Computed values

GGA-PBEsol predicts that CaTiGa intermetallic [P4/nmm, no. 129] has a formation enthalpy of -0.27 eV/atom. HSE gives Zn<sub>4</sub>Te<sub>3</sub>Se [Amm2, no. 38] a computed electronic band gap of 1.85 eV. HSE predicts that Pt<sub>5</sub>Li intermetallic [C2/m, no. 12] has an electronic density of states near the Fermi level (within about 0.2 eV) of 0.572 states/eV per atom. r²SCAN predicts that Ag<sub>9</sub>Cu intermetallic [P4/mmm, no. 123] has a unit cell dimension a of 2.864 angstrom, a c-axis length of 20.36 angstrom, a mass density of 10.28 g/cc and a nearest-neighbor distance averaged over all atoms of 2.813 angstrom. DFT-LDA predicts that alpha-AgGaO2 [R-3m] has a volume per atom of 11.6 A^3/atom. Measurements on AgGaO2 (Pna21) find a volume of 13.59 Å³/atom (293 K, diffraction). r2SCAN+rVV10 gives CuRh<sub>4</sub>Ti<sub>5</sub> intermetallic [P4/mmm, no. 123] (remark: doubtful) an electronic density of states near the Fermi level (within about 0.2 eV) of 1.056 states/eV per atom. GW (G0W0 from HSE06) predicts that beryllium mercury telluride (BeHg<sub>2</sub>Te<sub>3</sub>) [P3m1, no. 156] has a computed electronic band gap of 0.80 eV. r²SCAN predicts that LaSc<sub>2</sub>In intermetallic [P4/mmm, no. 123] has a formation enthalpy of -0.27 eV/atom.